Calculated properties

When rhombohedral Ti8C5 (space group R-3m) (biaxially strained by -1% in the (11-20) plane) is calculated with DFT (PBEsol), the volume is 11.9 Å³/atom.
When rhombohedral MgHgSe2 (space group R3m) is calculated with RPBE, the volume is 30.6 Å³/atom.
We ran DFT-LDA on InGaAsSb (space group R3m) and found that its volume is 27.7 Å³/atom.
We ran DFT (PBE) on HfGeO4 (space group Cmmm) and found that its volume is 11.4 Å³/atom. In experiments on HfGeO4 (I41/a), the volume is 10.34 Å³/atom (diffraction).
When SnSi2C3 (space group P3m1) is calculated with r2SCAN+rVV10, the volume is 12.6 Å³/atom.
We ran PBEsol+D3(BJ) on trigonal InGaSb2 (space group P3m1) and found that its volume is 31.0 Å³/atom.
We ran PET-OMat-S (machine-learned potential) on tetragonal WP (space group I41md) and found that its volume is 14.7 Å³/atom. Experiment gives WP (Pnma) a volume of 14.39 Å³/atom (diffraction).
When gamma-TiCu (space group P4/nmm) is calculated with DFT (PBEsol), the volume is 13.8 Å³/atom. When it is measured, the volume is 14.22 Å³/atom (diffraction).
When hexagonal Zr2InB (space group P63/mmc) is calculated with DFT (PBEsol), the volume is 19.2 Å³/atom.
We ran DFT (PBE) on orthorhombic La3Si2N3O4 (space group Immm) and found that its volume is 12.1 Å³/atom.
We ran PET-OMat-S (machine-learned potential) on trigonal Ga2AlP3 (space group P3m1) and found that its volume is 20.9 Å³/atom.
When Ga2AlSb3 (space group P3m1) is calculated with r2SCAN+rVV10, the volume is 28.8 Å³/atom.
We ran DFT (PBE) on tetragonal SnWO5 (space group I4mm) (at 20 GPa) and found that its volume is 13.9 Å³/atom.
When Sr5Al9 (space group R-3m) is calculated with DFT (PBE), the volume is 25.3 Å³/atom. Experiment gives it a volume of 25.47 Å³/atom (diffraction).
When cubic Ba2ZrSnO6 (space group Fm-3m) (at 6 GPa) is calculated with rVV10, the volume is 14.4 Å³/atom.
We ran MACE-MPA-0 (machine-learned potential) on tetragonal NaScO2 (space group I41/amd) and found that its volume is 11.7 Å³/atom. In the lab, NaScO2 (R-3m) shows a volume of 11.77 Å³/atom (diffraction).